{"formula": "monoclinic CoCu₄", "sg": "C2/m", "xc": "DFT-LDA", "density of states within about 0.4 eV of the Fermi level [states/eV per atom]": 0.714, "spin polarisation near the Fermi level [%]": -53.23, "largest spin moment on one atom [μB]": 1.411}
{"formula": "orthorhombic Na₄SeSO₈", "sg": "F222", "xc": "MACE-MPA-0 (machine-learned potential)", "volume [Å³/atom]": 14.0}
{"formula": "monoclinic YScN₂", "sg": "C2/m", "xc": "GGA-PBE", "remark": "doubtful: the gap is so narrow that the bands may be crossed or inverted", "computed band gap [eV]": 0.11}
{"formula": "trigonal Ga₃NPAs", "sg": "P3m1", "xc": "SevenNet-l3i5 (machine-learned potential)", "bulk modulus [GPa]": 81}
{"formula": "orthorhombic Ta₂O₅", "sg": "Cmmm", "xc": "optB88-vdW", "computed band gap [eV]": 2.06, "measured": "Ta2O5 (phase not stated): band gap 4.2 eV (300 K)"}
{"formula": "monoclinic ordered Sc₀.₂₅Al₀.₇₅N", "sg": "Cm", "xc": "PET-OMAD-S (machine-learned potential)", "volume [Å³/atom]": 11.3}
{"formula": "orthorhombic VTaNbC₃(0 1 0)", "sg": "Imm2", "case": "thickness t = 8.8 Å", "xc": "GGA-PBE", "surface energy [J/m2]": 1.33}
{"formula": "orthorhombic FeCo₂(0 0 1)", "sg": "Cmcm", "case": "thickness t = 8.1 Å", "xc": "vdW-DF-cx", "density of states within about 0.2 eV of the Fermi level [states/eV per atom]": 1.081, "spin polarisation near the Fermi level [%]": -50.28, "largest spin moment on one atom [μB]": 2.705}
{"formula": "rhombohedral ordered Ga₀.₅Al₀.₅P₀.₅Sb₀.₅", "sg": "R3m", "xc": "DFT-LDA", "density of states within about 0.2 eV of the Fermi level [states/eV per atom]": 0.047}
{"formula": "trigonal Ge₂SbGaTe₅", "sg": "P3m1", "xc": "r2SCAN meta-GGA", "remark": "doubtful: it includes the strain energy of another functional's geometry", "formation energy [eV/atom]": -0.07}
{"formula": "MgCu2SnSe4", "sg": "C2/m", "xc": "GGA-PBEsol", "computed band gap [eV]": 0.00}
{"formula": "HfZrSi2O8", "sg": "I-4", "xc": "HSE06@PBE", "computed widest gap near the Fermi level [eV]": 6.392, "computed gap between filled and empty levels [eV]": 6.392}
{"formula": "FePt2Ni", "sg": "Pmmm", "xc": "PET-OMat-S (machine-learned potential)", "remark": "without LO-TO splitting", "highest zone-center phonon [cm-1]": 243}
{"formula": "rhombohedral ordered Al₀.₅Ga₁.₅O₃", "sg": "R3", "xc": "HSE06@PBE", "computed band gap [eV]": 4.66, "measured": "Al0.5Ga1.5O3 (alloy, monoclinic beta, C2/m): band gap 5.15 eV (film, XPS energy loss onset)"}
{"formula": "rhombohedral ordered InGa₀.₅Al₀.₅O₃", "sg": "R3", "case": "Zn_Al defect, 1 out of 4", "xc": "DFT-LDA", "remark": "doubtful: it includes the strain energy of another functional's geometry", "substitution energy [eV]": 6.11}
{"formula": "orthorhombic YPb₂TaO₆", "sg": "Amm2", "xc": "SevenNet-l3i5+D3(BJ) (machine-learned potential)", "formation energy [eV/atom]": -2.34}
{"formula": "ZB InP", "xc": "vdW-DF2", "remark": "doubtful: it includes the strain energy of another functional's geometry", "formation energy [eV/atom]": -0.14, "measured": "formation enthalpy -88.7 kJ/mol, or -0.46 eV/atom (298 K)"}
{"formula": "monoclinic WVS₄", "sg": "C2/m", "case": "free-standing 2D crystal, 3-layer slab", "xc": "PBE+D3(BJ)", "work function [eV]": 5.88}
{"formula": "orthorhombic ordered Mg₀.₂₅Cd₀.₂₅Zn₀.₅O", "sg": "Pmm2", "case": "Ga_Cd defect, -3% biaxial strain in the (100) plane ({100} in the parent tetragonal cell), 1/4 doping", "xc": "DFT-LDA", "lattice constant a [Å]": 3.348, "lattice constant b [Å]": 6.398, "lattice constant c [Å]": 4.461, "mean distance from the doped site to its 4 nearest neighbours [Å]": 1.861, "change in volume per atom [%]": -0.727}
{"formula": "rhombohedral NaScO₂", "sg": "R-3m", "case": "Hf_Sc defect, doped with 14.3% hafnium and biaxially strained by +4.5% in the (0001) plane", "xc": "LAK", "computed widest gap near the Fermi level [eV]": 4.823, "computed gap between filled and empty levels [eV]": 0.000}
{"formula": "B2 CuZn", "case": "Li_Zn defect, 12.5% Li-doped", "xc": "r2SCAN meta-GGA", "remark": "doubtful: the k-mesh, or the interpolation on it, may be too coarse", "density of states within about 0.4 eV of the Fermi level [states/eV per atom]": 0.269}
{"formula": "Si2GeC", "sg": "P-4m2", "xc": "revPBE", "bulk modulus [GPa]": 107}
{"formula": "akimotoite (MgSiO₃)", "sg": "R-3", "xc": "PET-MAD-S 1.6+D3(BJ) (machine-learned potential)", "volume [Å³/atom]": 8.7, "measured": "volume 8.75 Å³/atom (diffraction)"}
{"formula": "ScCu2InO4", "sg": "P-3m1", "xc": "DFT-LDA", "elastic constant C33 [GPa]": 401.4, "elastic constant C44 [GPa]": 18.48, "Poisson's ratio (Hill average)": 0.372, "longitudinal speed of sound in a polycrystal [km/s]": 6.090, "transverse speed of sound in a polycrystal [km/s]": 2.749, "elastic Debye temperature [K]": 395.1}